Relaxed structures from a DFT study of La on Mo's site in MoS2 (R3m)

They can include metastable forms and reference structures, such as a clean host or a free molecule. Learned potentials proposed many of the starting structures, and made any amorphous part.

A periodic cell (LaMo15S32, charge -1), relaxed in HSE06:
48
Lattice="6.3508 -3.6667 -6.1949 0 7.3333 -6.1949 6.3508 3.6667 6.1949" pbc="T T T"
S 6.354 -1.493 -7.783
S 4.752 1.002 -7.75
S 7.955 1.003 -7.751
S 3.235 3.618 -7.752
S 9.473 3.618 -7.753
S 6.354 3.665 -7.763
S 1.874 6.258 -7.8
S 10.837 6.259 -7.803
S 4.845 6.395 -7.753
S 7.864 6.395 -7.755
Mo 4.756 -0.768 -6.193
Mo 7.953 -0.768 -6.192
Mo 3.19 1.841 -6.196
Mo 9.519 1.841 -6.197
Mo 6.355 1.879 -6.198
Mo 1.692 4.5 -6.203
Mo 11.017 4.5 -6.204
Mo 4.804 4.566 -6.205
Mo 7.906 4.566 -6.206
Mo 3.314 7.272 -6.199
Mo 6.355 7.326 -6.202
Mo 9.396 7.272 -6.202
S 4.85 6.391 -4.651
S 7.861 6.391 -4.651
S 6.354 -1.488 -4.595
S 4.752 1.01 -4.637
S 7.957 1.01 -4.637
S 3.24 3.623 -4.648
S 9.47 3.623 -4.649
S 6.355 3.674 -4.646
S 1.886 6.254 -4.593
S 10.823 6.254 -4.595
S 3.16 1.828 -1.506
S 6.353 1.845 -1.531
S 9.547 1.829 -1.507
S 4.77 4.579 -1.529
S 7.937 4.579 -1.529
S 6.354 7.34 -1.516
Mo 4.759 2.745 0.004
Mo 7.949 2.746 0.003
Mo 6.354 5.501 0.002
La 6.355 10.985 0.004
S 3.157 1.82 1.504
S 6.354 1.838 1.535
S 9.55 1.82 1.502
S 4.77 4.582 1.537
S 7.939 4.582 1.537
S 6.354 7.351 1.5

A periodic cell (LaMo15S32, charge -2, net moment 1 μB), relaxed in HSE06:
48
Lattice="6.3508 -3.6667 -6.1949 0 7.3333 -6.1949 6.3508 3.6667 6.1949" pbc="T T T"
La 6.355 3.654 -12.363
S 6.354 -1.521 -7.808
S 4.756 0.989 -7.752
S 7.951 0.99 -7.752
S 3.228 3.63 -7.752
S 9.48 3.631 -7.752
S 6.354 3.667 -7.762
S 1.854 6.271 -7.815
S 10.857 6.273 -7.816
S 4.832 6.396 -7.751
S 7.877 6.396 -7.751
Mo 4.751 -0.784 -6.197
Mo 7.957 -0.782 -6.196
Mo 3.194 1.844 -6.201
Mo 9.515 1.844 -6.201
Mo 6.355 1.874 -6.202
Mo 1.684 4.501 -6.199
Mo 11.026 4.502 -6.199
Mo 4.801 4.567 -6.204
Mo 7.909 4.568 -6.204
Mo 3.304 7.283 -6.198
Mo 6.355 7.32 -6.202
Mo 9.406 7.285 -6.199
S 4.84 6.392 -4.65
S 7.87 6.393 -4.651
S 6.354 -1.494 -4.567
S 4.755 0.997 -4.644
S 7.954 0.998 -4.644
S 3.235 3.626 -4.647
S 9.474 3.627 -4.648
S 6.355 3.67 -4.648
S 1.881 6.257 -4.563
S 10.829 6.258 -4.564
S 3.162 1.828 -1.509
S 6.353 1.84 -1.533
S 9.544 1.828 -1.51
S 4.769 4.583 -1.533
S 7.939 4.583 -1.533
S 6.354 7.346 -1.513
Mo 4.761 2.747 -0.001
Mo 7.946 2.748 -0.001
Mo 6.354 5.503 -0.001
S 3.159 1.823 1.5
S 6.354 1.836 1.531
S 9.548 1.824 1.499
S 4.767 4.583 1.531
S 7.941 4.583 1.531
S 6.354 7.35 1.5

A periodic cell (LaMo15S32, charge -3), relaxed in HSE06:
48
Lattice="6.3508 -3.6667 -6.1949 0 7.3333 -6.1949 6.3508 3.6667 6.1949" pbc="T T T"
La 6.35 3.651 -12.339
S 6.349 -1.572 -7.831
S 4.756 0.953 -7.752
S 7.942 0.954 -7.752
S 6.349 3.648 -7.76
S 1.827 6.265 -7.821
S 10.872 6.266 -7.821
S 3.22 3.62 -7.75
S 9.478 3.621 -7.749
S 4.813 6.38 -7.744
S 7.886 6.38 -7.744
Mo 4.737 -0.82 -6.195
Mo 7.962 -0.819 -6.195
Mo 3.193 1.826 -6.204
Mo 6.35 1.849 -6.204
Mo 9.507 1.827 -6.204
Mo 1.676 4.487 -6.194
Mo 4.794 4.549 -6.201
Mo 7.906 4.549 -6.201
Mo 11.023 4.488 -6.193
Mo 3.288 7.28 -6.191
Mo 6.35 7.297 -6.2
Mo 9.413 7.28 -6.191
S 4.753 0.965 -4.649
S 7.946 0.965 -4.649
S 3.229 3.608 -4.647
S 6.35 3.647 -4.648
S 9.471 3.608 -4.647
S 4.826 6.376 -4.649
S 7.873 6.377 -4.648
S 6.35 -1.521 -4.531
S 1.87 6.239 -4.535
S 10.831 6.24 -4.535
S 3.162 1.81 -1.509
S 6.349 1.816 -1.534
S 9.535 1.809 -1.509
S 4.763 4.567 -1.534
S 7.935 4.567 -1.534
S 6.348 7.335 -1.508
Mo 4.76 2.731 -0.002
Mo 7.938 2.732 -0.002
Mo 6.35 5.487 -0.002
S 3.16 1.81 1.502
S 6.349 1.816 1.531
S 9.538 1.811 1.501
S 4.76 4.568 1.529
S 7.938 4.568 1.529
S 6.35 7.334 1.5

A periodic cell (LaMo15S32, charge -1, net moment 2 μB), relaxed in HSE06 with forces of up to 0.15 eV/Å left:
48
Lattice="6.3508 -3.6667 -6.1949 0 7.3333 -6.1949 6.3508 3.6667 6.1949" pbc="T T T"
La 6.356 3.624 -12.339
S 6.354 -1.536 -7.792
S 4.756 0.981 -7.751
S 7.951 0.981 -7.751
S 3.254 3.619 -7.766
S 9.455 3.62 -7.766
S 6.354 3.66 -7.765
S 1.883 6.261 -7.813
S 10.828 6.264 -7.813
S 4.84 6.394 -7.758
S 7.869 6.395 -7.758
Mo 4.743 -0.792 -6.196
Mo 7.965 -0.792 -6.195
Mo 3.187 1.842 -6.202
Mo 9.522 1.842 -6.203
Mo 6.354 1.866 -6.202
Mo 1.744 4.496 -6.199
Mo 10.965 4.497 -6.199
Mo 4.805 4.565 -6.205
Mo 7.904 4.566 -6.206
Mo 3.329 7.299 -6.199
Mo 6.355 7.323 -6.205
Mo 9.381 7.3 -6.2
S 6.354 -1.496 -4.574
S 4.753 0.992 -4.646
S 7.955 0.992 -4.646
S 3.262 3.612 -4.636
S 9.447 3.613 -4.637
S 6.355 3.664 -4.647
S 1.928 6.238 -4.556
S 10.782 6.24 -4.557
S 4.853 6.392 -4.646
S 7.858 6.393 -4.647
S 3.17 1.833 -1.515
S 6.353 1.844 -1.536
S 9.536 1.834 -1.516
S 4.775 4.593 -1.538
S 7.932 4.594 -1.538
S 6.354 7.388 -1.502
Mo 4.764 2.76 -0.003
Mo 7.943 2.76 -0.004
Mo 6.354 5.519 -0.003
S 3.17 1.83 1.505
S 6.354 1.841 1.526
S 9.537 1.83 1.504
S 4.774 4.595 1.532
S 7.934 4.594 1.532
S 6.354 7.394 1.49

A periodic cell (LaMo15S32, charge +1), relaxed in HSE06 with forces of up to 0.13 eV/Å left:
48
Lattice="6.3508 -3.6667 -6.1949 0 7.3333 -6.1949 6.3508 3.6667 6.1949" pbc="T T T"
La 6.353 3.56 -11.673
S 6.351 3.64 -7.865
S 1.694 6.354 -7.606
S 11.012 6.354 -7.605
S 6.352 -1.78 -7.547
Mo 6.352 1.854 -6.274
Mo 4.807 4.565 -6.296
Mo 7.897 4.565 -6.296
Mo 4.744 -0.81 -6.152
Mo 7.962 -0.81 -6.153
Mo 1.793 4.5 -6.221
Mo 10.913 4.5 -6.221
Mo 3.35 7.311 -6.167
Mo 9.354 7.309 -6.167
S 4.742 1.04 -4.689
S 7.963 1.041 -4.691
S 3.312 3.583 -4.693
S 9.393 3.584 -4.695
S 6.352 3.665 -4.74
S 4.927 6.372 -4.707
S 7.777 6.373 -4.707
S 6.353 -1.322 -4.457
S 2.176 6.132 -4.466
S 10.531 6.133 -4.466
S 4.779 -0.91 -1.625
S 7.924 -0.909 -1.624
S 6.352 1.877 -1.587
S 1.599 4.571 -1.588
S 4.793 4.597 -1.589
S 7.911 4.597 -1.588
S 11.104 4.571 -1.587
S 3.123 7.296 -1.642
S 9.581 7.294 -1.642
S 3.147 1.82 -1.51
S 9.556 1.82 -1.508
S 6.352 7.435 -1.519
Mo 6.351 -0.008 -0.1
Mo 3.179 5.506 -0.072
Mo 9.525 5.505 -0.07
Mo 4.76 2.775 -0.033
Mo 7.945 2.776 -0.033
Mo 6.352 5.545 -0.048
S 3.219 1.843 1.538
S 6.352 1.831 1.464
S 9.485 1.843 1.538
S 4.778 4.621 1.487
S 7.925 4.62 1.488
S 6.352 7.47 1.467

A periodic cell (LaMo15S32, charge +1, net moment 2 μB), relaxed in DD-RSH-CAM with forces of up to 0.22 eV/Å left:
48
Lattice="6.3508 -3.6667 -6.1949 0 7.3333 -6.1949 6.3508 3.6667 6.1949" pbc="T T T"
La 6.353 3.653 -11.684
S 6.352 3.663 -7.854
S 6.351 -1.717 -7.591
S 1.671 6.375 -7.605
S 11.034 6.376 -7.605
Mo 6.353 1.87 -6.281
Mo 4.799 4.572 -6.285
Mo 7.907 4.573 -6.285
Mo 4.75 -0.754 -6.174
Mo 7.956 -0.756 -6.173
Mo 1.71 4.49 -6.18
Mo 10.994 4.49 -6.181
Mo 3.329 7.263 -6.186
Mo 9.375 7.262 -6.188
S 4.736 1.07 -4.695
S 7.969 1.069 -4.696
S 3.29 3.579 -4.696
S 9.416 3.579 -4.697
S 6.353 3.672 -4.739
S 4.909 6.375 -4.697
S 7.796 6.375 -4.696
S 6.352 -1.23 -4.452
S 2.125 6.117 -4.455
S 10.58 6.117 -4.457
S 4.787 -0.915 -1.618
S 7.916 -0.915 -1.619
S 6.351 1.863 -1.6
S 1.599 4.607 -1.611
S 4.789 4.567 -1.594
S 7.914 4.568 -1.593
S 11.104 4.608 -1.61
S 3.167 7.318 -1.615
S 9.537 7.318 -1.613
S 3.127 1.811 -1.51
S 9.577 1.811 -1.511
S 6.352 7.381 -1.515
Mo 6.352 0.011 -0.087
Mo 3.183 5.5 -0.079
Mo 9.521 5.499 -0.078
Mo 4.765 2.748 -0.04
Mo 7.94 2.748 -0.039
Mo 6.352 5.503 -0.04
S 3.174 1.829 1.513
S 6.352 1.831 1.484
S 9.531 1.828 1.511
S 4.766 4.581 1.484
S 7.938 4.581 1.485
S 6.352 7.339 1.513

A periodic cell (LaMo15S32, net moment 1 μB), relaxed in DD-RSH-CAM with forces of up to 0.23 eV/Å left:
48
Lattice="6.3508 -3.6667 -6.1949 0 7.3333 -6.1949 6.3508 3.6667 6.1949" pbc="T T T"
La 6.345 3.631 -12.114
S 4.757 0.969 -7.767
S 3.232 3.626 -7.784
S 9.471 3.625 -7.785
S 6.351 3.658 -7.795
S 6.352 -1.602 -7.721
S 1.805 6.3 -7.747
S 10.894 6.297 -7.748
Mo 4.75 -0.772 -6.183
Mo 7.957 -0.776 -6.181
Mo 6.355 1.868 -6.227
Mo 1.736 4.494 -6.198
Mo 10.967 4.489 -6.198
Mo 4.803 4.566 -6.235
Mo 7.901 4.566 -6.235
Mo 3.327 7.283 -6.189
Mo 9.367 7.277 -6.192
S 4.749 1.026 -4.658
S 7.961 1.026 -4.659
S 3.272 3.602 -4.656
S 9.431 3.6 -4.657
S 6.352 3.669 -4.679
S 4.879 6.384 -4.668
S 7.823 6.382 -4.663
S 6.353 -1.398 -4.523
S 2.011 6.198 -4.516
S 10.686 6.192 -4.519
S 4.82 -0.93 -1.582
S 7.881 -0.932 -1.588
S 6.353 1.855 -1.558
S 1.6 4.634 -1.572
S 4.781 4.586 -1.556
S 7.927 4.585 -1.555
S 3.154 1.825 -1.509
S 9.553 1.822 -1.508
S 6.35 7.385 -1.509
Mo 6.355 -0.002 -0.041
Mo 4.764 2.757 -0.013
Mo 7.943 2.756 -0.013
Mo 3.177 5.505 -0.031
Mo 6.355 5.515 -0.015
Mo 9.532 5.504 -0.03
S 3.176 1.83 1.51
S 6.353 1.837 1.512
S 9.533 1.826 1.508
S 4.773 4.593 1.518
S 7.936 4.592 1.518
S 6.35 7.382 1.496

A periodic cell (LaMo15S32, charge -1), relaxed in DD-RSH-CAM:
48
Lattice="6.3508 -3.6667 -6.1949 0 7.3333 -6.1949 6.3508 3.6667 6.1949" pbc="T T T"
S 6.354 -1.489 -7.786
S 3.235 3.617 -7.751
S 9.473 3.617 -7.753
S 6.354 3.665 -7.763
S 1.877 6.256 -7.804
S 10.834 6.257 -7.806
S 4.845 6.395 -7.753
S 7.863 6.396 -7.754
S 4.752 1.002 -7.749
S 7.955 1.002 -7.749
Mo 4.756 -0.769 -6.192
Mo 7.953 -0.768 -6.192
Mo 3.19 1.841 -6.196
Mo 9.519 1.841 -6.197
Mo 6.355 1.878 -6.197
Mo 1.693 4.501 -6.204
Mo 11.016 4.501 -6.205
Mo 4.804 4.566 -6.206
Mo 7.906 4.566 -6.206
Mo 3.314 7.272 -6.199
Mo 6.355 7.326 -6.202
Mo 9.396 7.272 -6.202
S 4.85 6.391 -4.651
S 7.861 6.391 -4.652
S 6.354 -1.486 -4.591
S 4.752 1.009 -4.637
S 7.957 1.01 -4.638
S 3.24 3.623 -4.648
S 9.47 3.624 -4.649
S 6.355 3.674 -4.646
S 1.888 6.253 -4.591
S 10.821 6.253 -4.592
S 3.159 1.828 -1.505
S 6.353 1.845 -1.53
S 9.547 1.829 -1.506
S 4.77 4.579 -1.529
S 7.937 4.579 -1.529
S 6.354 7.342 -1.516
Mo 4.759 2.745 0.005
Mo 7.949 2.745 0.004
Mo 6.354 5.502 0.002
La 6.355 10.985 0.003
S 3.157 1.82 1.503
S 6.354 1.838 1.535
S 9.55 1.82 1.501
S 4.77 4.582 1.537
S 7.938 4.582 1.537
S 6.354 7.352 1.498

A periodic cell (LaMo15S32, charge -2, net moment 1 μB), relaxed in DD-RSH-CAM:
48
Lattice="6.3508 -3.6667 -6.1949 0 7.3333 -6.1949 6.3508 3.6667 6.1949" pbc="T T T"
La 6.355 3.654 -12.364
S 6.354 -1.517 -7.811
S 4.757 0.99 -7.751
S 7.951 0.991 -7.752
S 3.229 3.629 -7.752
S 9.479 3.63 -7.752
S 6.354 3.666 -7.762
S 1.857 6.27 -7.817
S 10.853 6.271 -7.818
S 4.833 6.395 -7.75
S 7.876 6.396 -7.75
Mo 4.752 -0.783 -6.197
Mo 7.956 -0.782 -6.196
Mo 3.194 1.844 -6.201
Mo 9.515 1.844 -6.201
Mo 6.355 1.874 -6.201
Mo 1.686 4.502 -6.199
Mo 11.023 4.503 -6.199
Mo 4.801 4.566 -6.204
Mo 7.909 4.567 -6.204
Mo 3.305 7.282 -6.198
Mo 6.355 7.32 -6.202
Mo 9.405 7.283 -6.199
S 4.841 6.392 -4.651
S 7.869 6.393 -4.651
S 6.354 -1.491 -4.564
S 4.755 0.997 -4.645
S 7.954 0.998 -4.645
S 3.236 3.626 -4.648
S 9.474 3.626 -4.648
S 6.355 3.67 -4.648
S 1.884 6.256 -4.561
S 10.826 6.257 -4.562
S 3.161 1.827 -1.508
S 6.353 1.84 -1.533
S 9.545 1.828 -1.509
S 4.769 4.583 -1.532
S 7.938 4.583 -1.532
S 6.354 7.348 -1.512
Mo 4.761 2.747 -0.001
Mo 7.946 2.748 -0.001
Mo 6.354 5.504 -0.001
S 3.158 1.823 1.499
S 6.354 1.837 1.53
S 9.549 1.824 1.498
S 4.768 4.583 1.531
S 7.941 4.583 1.531
S 6.354 7.353 1.499

A periodic cell (LaMo15S32, charge -3), relaxed in DD-RSH-CAM:
48
Lattice="6.3508 -3.6667 -6.1949 0 7.3333 -6.1949 6.3508 3.6667 6.1949" pbc="T T T"
La 6.35 3.65 -12.338
S 6.349 -1.567 -7.833
S 4.756 0.954 -7.751
S 7.942 0.955 -7.752
S 6.349 3.648 -7.76
S 1.831 6.264 -7.822
S 10.868 6.265 -7.822
S 3.221 3.62 -7.749
S 9.477 3.621 -7.749
S 4.814 6.38 -7.744
S 7.885 6.38 -7.743
Mo 4.74 -0.818 -6.195
Mo 7.96 -0.817 -6.195
Mo 3.193 1.826 -6.204
Mo 6.35 1.85 -6.204
Mo 9.507 1.826 -6.204
Mo 1.679 4.488 -6.194
Mo 4.795 4.548 -6.201
Mo 7.905 4.549 -6.201
Mo 11.02 4.489 -6.193
Mo 3.288 7.277 -6.191
Mo 6.35 7.297 -6.2
Mo 9.412 7.277 -6.191
S 4.754 0.966 -4.649
S 7.946 0.966 -4.649
S 3.23 3.608 -4.648
S 6.35 3.647 -4.648
S 9.47 3.608 -4.647
S 4.827 6.376 -4.649
S 7.872 6.376 -4.649
S 6.35 -1.517 -4.529
S 1.874 6.237 -4.532
S 10.827 6.238 -4.532
S 3.16 1.809 -1.507
S 6.349 1.816 -1.534
S 9.537 1.808 -1.507
S 4.763 4.567 -1.534
S 7.934 4.567 -1.534
S 6.348 7.338 -1.507
Mo 4.76 2.731 -0.002
Mo 7.939 2.731 -0.003
Mo 6.35 5.488 -0.002
S 3.158 1.809 1.5
S 6.349 1.817 1.53
S 9.54 1.81 1.499
S 4.761 4.568 1.528
S 7.938 4.568 1.528
S 6.35 7.337 1.499

A periodic cell (LaMo15S32, charge -1, net moment 2 μB), relaxed in DD-RSH-CAM:
48
Lattice="6.3508 -3.6667 -6.1949 0 7.3333 -6.1949 6.3508 3.6667 6.1949" pbc="T T T"
La 6.356 3.621 -12.336
S 6.354 -1.547 -7.794
S 4.757 0.977 -7.751
S 7.951 0.978 -7.751
S 3.251 3.622 -7.765
S 9.457 3.623 -7.766
S 6.354 3.66 -7.765
S 1.874 6.267 -7.814
S 10.836 6.269 -7.814
S 4.838 6.396 -7.758
S 7.871 6.397 -7.757
Mo 4.748 -0.796 -6.196
Mo 7.96 -0.795 -6.195
Mo 3.191 1.844 -6.203
Mo 9.518 1.845 -6.203
Mo 6.354 1.866 -6.203
Mo 1.744 4.504 -6.198
Mo 10.966 4.505 -6.199
Mo 4.806 4.566 -6.206
Mo 7.904 4.566 -6.206
Mo 3.324 7.294 -6.198
Mo 6.355 7.319 -6.205
Mo 9.387 7.295 -6.199
S 6.354 -1.504 -4.571
S 4.754 0.988 -4.648
S 7.955 0.989 -4.649
S 3.26 3.615 -4.638
S 9.449 3.615 -4.638
S 6.355 3.664 -4.649
S 1.922 6.243 -4.552
S 10.788 6.244 -4.553
S 4.851 6.393 -4.647
S 7.86 6.394 -4.648
S 3.168 1.832 -1.515
S 6.353 1.844 -1.534
S 9.538 1.832 -1.516
S 4.775 4.594 -1.536
S 7.932 4.594 -1.536
S 6.354 7.392 -1.502
Mo 4.763 2.758 -0.004
Mo 7.945 2.758 -0.004
Mo 6.354 5.523 -0.004
S 3.168 1.829 1.504
S 6.354 1.84 1.524
S 9.539 1.83 1.504
S 4.774 4.595 1.528
S 7.934 4.594 1.529
S 6.354 7.397 1.49

A periodic cell (LaMo15S32, charge +1), relaxed in DD-RSH-CAM with forces of up to 0.17 eV/Å left:
48
Lattice="6.3508 -3.6667 -6.1949 0 7.3333 -6.1949 6.3508 3.6667 6.1949" pbc="T T T"
La 6.353 3.557 -11.675
S 6.351 3.641 -7.863
S 1.697 6.354 -7.61
S 11.01 6.354 -7.609
S 6.352 -1.777 -7.549
Mo 6.352 1.853 -6.275
Mo 4.806 4.566 -6.297
Mo 7.897 4.566 -6.297
Mo 4.742 -0.811 -6.151
Mo 7.964 -0.811 -6.152
Mo 1.79 4.501 -6.219
Mo 10.916 4.5 -6.219
Mo 3.348 7.31 -6.166
Mo 9.357 7.308 -6.166
S 4.742 1.041 -4.69
S 7.963 1.042 -4.691
S 3.313 3.583 -4.694
S 9.392 3.584 -4.695
S 6.352 3.665 -4.742
S 4.928 6.373 -4.708
S 7.776 6.374 -4.707
S 6.353 -1.316 -4.456
S 2.181 6.129 -4.462
S 10.526 6.13 -4.463
S 4.779 -0.909 -1.625
S 7.925 -0.908 -1.624
S 6.352 1.877 -1.587
S 1.599 4.571 -1.587
S 4.793 4.596 -1.588
S 7.911 4.596 -1.588
S 11.104 4.571 -1.586
S 3.124 7.297 -1.641
S 9.579 7.295 -1.641
S 3.148 1.82 -1.511
S 9.556 1.82 -1.509
S 6.352 7.435 -1.52
Mo 6.351 -0.008 -0.101
Mo 3.181 5.507 -0.072
Mo 9.524 5.506 -0.07
Mo 4.76 2.774 -0.033
Mo 7.945 2.775 -0.032
Mo 6.352 5.546 -0.048
S 3.219 1.843 1.539
S 6.352 1.83 1.463
S 9.485 1.843 1.539
S 4.779 4.62 1.486
S 7.925 4.62 1.487
S 6.352 7.468 1.47
